Computed values

r2SCAN+rVV10 shifted to the HSE06 gap run on C6N4S2Cl2 [P2_1/c] finished: direct optical absorption coefficient α at λ = 589 nm = 23 per μm
r2SCAN+U+rVV10 run on ZnMn3O10 [P1] finished: electron occupation of the 3d subshell per zinc atom = 9.9, band center ε_3d − E_VBM of occupied Zn states = -4.89 eV, electron occupation of the 3d subshell per manganese atom = 4.8, band center ε_3d − E_VBM of occupied Mn states = -3.73 eV, electron occupation of the 2p subshell per oxygen atom = 4.6, band center ε_2p − E_VBM of occupied O states = -3.21 eV
r2SCAN + SOC run on Fe2HfSb [P6_3/mmc] finished: magnetic anisotropy energy density = 0.10 MJ/m³, E_MCA = 0.021 meV per magnetic atom
DFT-HSE06 run on Cu2TiTe3 [C2/m], Cu_Ti (remark: further charges may be stable) finished: transition level ε(3-/2-) measured from the VBM = 0.38 eV, transition level ε(3-/2-) measured down from the CBM = 0.02 eV
r2SCAN with HSE06 band edges run on bixbyite In2O3, Hf_In, 24d site (0.28, 0, 0.25), growth conditions most favorable to the defect (remark: further charges may be stable; Its formation energy is below zero at every Fermi level, so either the crystal takes up this defect in bulk, or a competing phase that would limit it isn't listed) finished: ΔE_f(q = +1) with the Fermi energy at the VBM = -2.81 eV, ΔE_f(q = 0) with the Fermi energy at the VBM = -0.24 eV
DFT-r2SCAN run on BaAu4Ge12 [Im-3] finished: Au-site V_zz = 10.5 ×10²¹ V/m², Au quadrupolar asymmetry parameter η_Q = 0.00, absolute value of the nuclear quadrupole coupling constant of gold = 139 MHz, frequency of the uppermost Au NQR line = 69.5 MHz
r2SCAN + SOC run on FeNi4Ir2 [C2/m] finished: Fe orbital moment for magnetization along [101] = 0.092 μB, Ir orbital moment for magnetization along [101] = 0.064 μB, iron orbital moment m_orb for the [−0.46 0 1] spin direction = 0.096 μB, iridium orbital moment m_orb for the [−0.46 0 1] spin direction = 0.080 μB
r2SCAN + SOC run on La2Fe3Ni [R-3m] finished: magnetic anisotropy energy density = -0.064 MJ/m³, E_MCA = -0.014 meV per magnetic atom
HSE06 + SOC run on La6CrO12 [R-3] (remark: The holes are so heavy that they may hop rather than move in bands, which the calculation assumes) finished: intrinsic electrical conductivity divided by the relaxation time at 900 K = 3.2e-05 ×10¹⁸ per Ω m s
r2SCAN + SOC run on ScZrFeNi [P4mm] finished: orbital magnetic moment of zirconium with spins along c = -0.011 μB, orbital magnetic moment of iron with spins along c = 0.025 μB, orbital magnetic moment of nickel with spins along c = 0.008 μB, local orbital moment on Zr for spin quantisation along the a axis = -0.009 μB
DFT-r2SCAN run on Li2IrO3 [C2/c] finished: volume = 8.8 Å3/atom
r2SCAN+rVV10 run on C6H4Br5Mo2S4 [R-3] finished: volume = 19.1 Å3/atom; vs observed: volume 19.10 Å³/atom (100 K, diffraction)